Computed values

With LDA, we obtain for Hf₀.₅Zr₀.₅O₂ (Pca2₁) doped with Ti at 6.25% of the cation sublattice ((111) film, 0% biaxial strain, one Hf₁₅Zr₁₅Ti₂O₆₄ SQS) (remark: not checked against measurements) an a-axis length of 5.186 Å, a b-axis length of 4.975 Å and a lattice constant c of 4.996 Å.

With r2SCAN, we obtain for Be2 Ta1 in Fd3̄m a unit cell dimension a of 6.508 Å. In experiments on it, a = 6.51 Å (MgCu2 type).

Calculations on Al4 Ca1 in I4/mmm with r2SCAN yield a unit cell dimension a of 4.3331 Å and a lattice parameter c of 11.1918 Å. As measured, it has a = 4.36 Å (BaAl4 type).

With HSE06, we obtain for ZrO₂:(Al,Ta) in the polar Pca2₁ phase, on 6.25% and 6.25% of cation sites respectively (stress-free, Zr₂₈Al₂Ta₂O₆₄ SQS supercell, one configuration) (remark: not checked against measurements) an a-axis length of 5.281 Å, a b-axis length of 5.015 Å and a lattice constant c of 5.056 Å.

With LDA, we obtain for rutile TiO2 with 1 Mg for Ti and 1 O vacancy in 8 formula units (lowest arrangement found, (110) film at 0% biaxial strain, space group Cm, the ideal rutile cell's axes a ≤ b) (remark: not checked against measurements; for one orientation of the dopants) a unit-cell dimension a of 4.565 Å, a cell length b of 4.565 Å, a lattice parameter c of 2.952 Å, a volume per f.u. of 30.76 Å^3 and a max. cell-angle deviation from 90° of 1.5 degrees.

Calculations on planar-constrained hexagonal h-GaN doped with Ti on 18.8% of cation sites and charge-balanced by 6.25% cation vacancies (stress-free, Ga₃₆Ti₉N₄₈ SQS supercell, one configuration) with r2SCAN+rVV10 (remark: not checked against measurements) yield an a-axis length of 3.339 Å and a lattice constant c of 4.548 Å.

Calculations on HfO₂:(La,Ta) in the polar Pca2₁ phase, on 6.25% and 6.25% of cation sites respectively ((001) film, -2% biaxial strain, one Hf₂₈La₂Ta₂O₆₄ SQS) with PBEsol (remark: not checked against measurements) yield an a-axis length of 5.146 Å, a b-axis length of 4.955 Å and a lattice constant c of 5.152 Å.

With r2SCAN+rVV10, we obtain for polar orthorhombic (Pca21) Hf0.5Zr0.5O2 with Sc on 6.25% of the cation sites and compensating vacancies on 1.56% of the O sites ((111) film at -2% biaxial strain, one quasi-random Hf15Zr15Sc2O63 cell) (remark: not checked against measurements) an a-axis length of 5.191 Å, a b-axis length of 5.001 Å and a lattice constant c of 5.051 Å.

Calculations on lanthanum-doped wurtzite Al₀.₈₃Sc₀.₁₇N (16.7% of cation sites) (stress-free, Al₃₂Sc₈La₈N₄₈ SQS supercell, one configuration) with HSE06 (remark: not checked against measurements) yield an a-axis length of 3.332 Å and a lattice constant c of 5.192 Å.

Calculations on (Ca, Ta) co-doped layered hexagonal GaN with 16.7% Ca and 8.33% Ta on the cation sites, layers held flat (stress-free, Ga₃₆Ca₈Ta₄N₄₈ SQS supercell, one configuration) with r2SCAN (remark: not checked against measurements) yield an a-axis length of 3.468 Å and a lattice constant c of 4.652 Å.

Calculations on rutile TiO2 with 1 Al for Ti and 1 Ta for Ti in 8 formula units (lowest arrangement found, (110) film at +2% biaxial strain, space group P1, the ideal rutile cell's axes a ≤ b) with r2SCAN+rVV10 (remark: not checked against measurements; for one orientation of the dopants) yield a unit-cell dimension a of 4.605 Å, a cell length b of 4.606 Å, a lattice parameter c of 3.016 Å, a volume per f.u. of 31.97 Å^3 and a max. cell-angle deviation from 90° of 2.0 degrees.

Calculations on (Mg, Ta) co-doped layered hexagonal GaN with 25% Mg and 12.5% Ta on the cation sites, layers held flat (stress-free, Ga₃₀Mg₁₂Ta₆N₄₈ SQS supercell, one configuration) with PBEsol (remark: not checked against measurements) yield an a-axis length of 3.430 Å and a lattice constant c of 4.500 Å.

With r2SCAN+rVV10, we obtain for Ba-substituted perovskite SrTiO₃ (1 Ba on Sr sites per 4 formula units) ((001) film at -2% biaxial strain, space group Cmm2, pseudocubic axes a ≤ b) (remark: not checked against measurements; for one orientation of the dopants; its symmetry isn't settled) a unit-cell dimension a of 3.846 Å, a cell length b of 3.846 Å, a lattice parameter c of 4.019 Å, a volume per f.u. of 59.45 Å^3 and an average bond angle at the anions bridging octahedra of 174.0 degrees.

Calculations on MgCu2-type SrAl2 in Fd-3m with r2SCAN yield a unit cell dimension a of 8.262 Å. Experimentally, it has a = 8.325 Å.

Calculations on polar orthorhombic (Pca21) HfO2 with Mg on 3.12% of the cation sites and compensating vacancies on 1.56% of the O sites ((001) film at 0% biaxial strain, one quasi-random Hf31MgO63 cell) with PBEsol (remark: not checked against measurements) yield an a-axis length of 5.221 Å, a b-axis length of 5.015 Å and a lattice constant c of 5.053 Å.

Calculations on indium-doped AlN, hexagonal BN-like polymorph with planarity enforced, 16.7% cation-site doping (in-plane lattice fixed to that of wurtzite (0001) at -1% biaxial strain, one Al₄₀In₈N₄₈ special quasirandom structure) with LDA (remark: not checked against measurements) yield an a-axis length of 3.122 Å and a lattice constant c of 4.696 Å.

With r2SCAN+rVV10, we obtain for ytterbium-doped AlN, hexagonal BN-like polymorph with planarity enforced, 33.3% cation-site doping (stress-free, Al₃₂Yb₁₆N₄₈ SQS supercell, one configuration) (remark: not checked against measurements) an a-axis length of 3.490 Å and a lattice constant c of 4.478 Å.

With PBEsol, we obtain for erbium-doped wurtzite GaN (25% of cation sites) (stress-free, Ga₃₆Er₁₂N₄₈ SQS supercell, one configuration) (remark: not checked against measurements) an a-axis length of 3.332 Å and a lattice constant c of 5.265 Å.

Calculations on B1-phase Al₀.₆₇Sc₀.₃₃N with Y occupying 12.5% of cation sites (stress-free, Al₂₆Sc₁₆Y₆N₄₈ SQS supercell, one configuration) with r2SCAN (remark: not checked against measurements) yield an a-axis length of 4.362 Å.

With r2SCAN, we obtain for wurtzite AlN with B on 4.17% of the cation sites ((0001) film at +1% biaxial strain, one quasi-random Al46B2N48 cell) (remark: not checked against measurements) an a-axis length of 3.117 Å and a lattice constant c of 4.918 Å.

With r2SCAN+rVV10, we obtain for scandium-doped AlN, hexagonal BN-like polymorph with planarity enforced, 50% cation-site doping (in-plane lattice fixed to that of wurtzite (0001) at -2% biaxial strain, one Al₂₄Sc₂₄N₄₈ special quasirandom structure) (remark: not checked against measurements) an a-axis length of 3.317 Å and a lattice constant c of 4.536 Å.

With r2SCAN, we obtain for Ga3 Ta5 in I4/mcm a unit cell dimension a of 10.207 Å and a lattice parameter c of 5.096 Å. Experiment gives it a = 10.22, c = 5.112 Å (single crystal, 293 K, single-crystal X-ray diffraction).

With r2SCAN+rVV10, we obtain for polar orthorhombic (Pca21) Hf₀.₅Zr₀.₅O₂ with La on 6.25% of the cation sites and compensating vacancies on 1.56% of the O sites ((001) film, -2% biaxial strain, one Hf₁₅Zr₁₅La₂O₆₃ SQS) (remark: not checked against measurements) an a-axis length of 5.176 Å, a b-axis length of 4.965 Å and a lattice constant c of 5.180 Å.

Calculations on Ge2 Ni3 Sr1 in P6₃/mmc with PBEsol yield a unit cell dimension a of 4.0026 Å and a lattice parameter c of 14.0513 Å.

With r2SCAN, we obtain for polar orthorhombic (Pca21) HfO₂ with La on 12.5% of the cation sites and compensating vacancies on 3.12% of the O sites ((111) film, 0% biaxial strain, one Hf₂₈La₄O₆₂ SQS) (remark: not checked against measurements) an a-axis length of 5.278 Å, a b-axis length of 5.107 Å and a lattice constant c of 5.167 Å.

With r2SCAN, we obtain for Ca and Si co-doped wurtzite Al₀.₇₅Sc₀.₂₅N (4.17% and 4.17% of cation sites, respectively) (stress-free, Al₃₂Sc₁₂Si₂Ca₂N₄₈ SQS supercell, one configuration) (remark: not checked against measurements) an a-axis length of 3.243 Å and a lattice constant c of 5.032 Å.

Calculations on Y-substituted Zn₀.₆₇Mg₀.₃₃O in the rocksalt structure (cation-site occupancy: 4.17% Y, 2.08% compensating vacancies) (stress-free, Zn₂₉Mg₁₆Y₂O₄₈ SQS supercell, one configuration) with r2SCAN (remark: not checked against measurements) yield an a-axis length of 4.277 Å.

With HSE06, we obtain for Hf₀.₅Zr₀.₅O₂:(In,Ta) in the polar Pca2₁ phase, on 6.25% and 6.25% of cation sites respectively (stress-free, Hf₁₄Zr₁₄In₂Ta₂O₆₄ SQS supercell, one configuration) (remark: not checked against measurements) an a-axis length of 5.259 Å, a b-axis length of 5.038 Å and a lattice constant c of 5.072 Å.

With PBEsol, we obtain for oxygen-deficient Mg-doped rutile TiO₂ (1 Ti-site Mg and 1 O vacancy in 8 f.u.) (lowest-energy configuration found, (101) film coherently strained to MoO₂, space group P1, ideal rutile axes) (remark: not checked against measurements; for one orientation of the dopants) a unit-cell dimension a of 4.627 Å, a cell length b of 4.846 Å, a lattice parameter c of 2.944 Å, a volume per f.u. of 32.96 Å^3 and a max. cell-angle deviation from 90° of 2.2 degrees.

With r2SCAN+rVV10, we obtain for rutile TiO2 with 4 Al for Ti and 2 O vacancies in 8 formula units (lowest arrangement found, stress-free, space group P1, the ideal rutile cell's axes a ≤ b) (remark: not checked against measurements; the rutile cell is probably only metastable) a unit-cell dimension a of 4.480 Å, a cell length b of 4.507 Å, a lattice parameter c of 2.936 Å, a volume per f.u. of 29.63 Å^3 and a max. cell-angle deviation from 90° of 0.7 degrees.

With r2SCAN, we obtain for wurtzite Zn₀.₆₇Mg₀.₃₃O with 2.08% of the anions replaced by S (stress-free, Zn₃₂Mg₁₆O₄₇S SQS supercell, one configuration) (remark: not checked against measurements) an a-axis length of 3.259 Å and a lattice constant c of 5.193 Å.

Calculations on AlB2-type niobium diboride in P6/mmm with PBEsol yield a unit cell dimension a of 3.0958 Å and a lattice parameter c of 3.2882 Å. In the lab, it shows a = 3.086, c = 3.318 Å (AlB2 type).